DFT results

- InK2Sb (100) surface (Cmcm, orthorhombic): DFT (r2SCAN) (remark: perhaps lowered by a distortion) surface energy 0.08 J/m2
- MoNa3N3 (Cc, monoclinic): HSE06, on the structure from r²SCAN, of the electrons alone, at long wavelengths refractive index in HSE06 2.092, birefringence in HSE06 0.268
- PbGa2O4 (Ama2): r²SCAN+rVV10 lattice thermal conductivity in its best direction at 300 K by the Boltzmann equation in r2SCAN 1.49 W/(m K)
- Nb3Te2 (I4/mmm): r²SCAN+rVV10 density 7.86 g/cm³, energy above competing phases 0 meV/atom, cohesive energy 5.48 eV/atom, states at Fermi level 0.51 per eV per atom
- Au2NiGeO4 (P2/c, monoclinic): r²SCAN+U density 10.27 g/cm³, energy above competing phases 16 meV/atom
- ThCu2K2S4 (001) surface (C2/m, monoclinic): r²SCAN+rVV10 surface energy 0.40 J/m2
- WK2Se4 (001) surface (Pnma, orthorhombic): r²SCAN+rVV10 ionization energy 4.90 eV
- Zr2Se3 (C2/m), (010) surface: DFT (r2SCAN) surface energy 0.55 J/m2
- defect chalcopyrite HgGa2S4 (I-4): DFT (r2SCAN) volume 22.9 Å³/atom; vs measured: volume 22.21 Å³/atom (diffraction)
- Hg2GeSiAs4 (121) surface (I-4, tetragonal): r²SCAN+rVV10 surface energy 0.69 J/m2
- SrSn2O5 (Pbam): DFT (r2SCAN) energy of formation -2.23 eV/atom
- Fe5Pt (Cmmm): DFT (r2SCAN) mean ε2 of the transitions between bands from 800 to 2500 nm 31.1, mean absorption of a small sphere in water from 700 to 1350 nm 4.9 μm² per μm³, mean absorption of a small sphere in water from 400 to 700 nm 16.3 μm² per μm³
- In3S4 (Fd-3m): DFT (r2SCAN) resistivity at 300 K of a square wire 8 nm wide in r2SCAN, with any correction for spin-orbit coupling 165.5 μΩ cm, Drude lifetime of the electrons at 300 K in r2SCAN, with any correction for spin-orbit coupling 2.7 fs, phonon-limited resistivity at 77 K by Ziman's formula in r2SCAN, with any correction for spin-orbit coupling 27.90 μΩ cm, plasma energy in r2SCAN 3.55 eV, rise of the phonon-limited resistivity with temperature at 300 K in r2SCAN, with any correction for spin-orbit coupling 0.352 % per K, ratio of the highest to the lowest resistivity by direction in r2SCAN, with any correction for spin-orbit coupling 1.00
- SmAgO2 (R-3m): DFT (r2SCAN) energy of formation -2.38 eV/atom
- Cd2TeSe (P-4m2, tetragonal): r²SCAN+rVV10 density-of-states mass of the electrons 0.09 mₑ, density-of-states mass of the holes 1.35 mₑ, electrons' least distance to the next band, among the states near their edge 2.16 eV, electron mass in the lightest direction 0.10 mₑ, electron mass in the heaviest direction 0.10 mₑ, distance from the electrons' edge to the other spin's 0.00 eV
- GeSb2Te4 (R-3m): HSE06+D3 energy of formation -0.12 eV/atom; vs measured: formation enthalpy -79.14 kJ/mol, or -0.1172 eV/atom (layered tetradymite-like, 298 K, silver-saturated, extrapolated from 455-505 K, EMF of galvanic cells)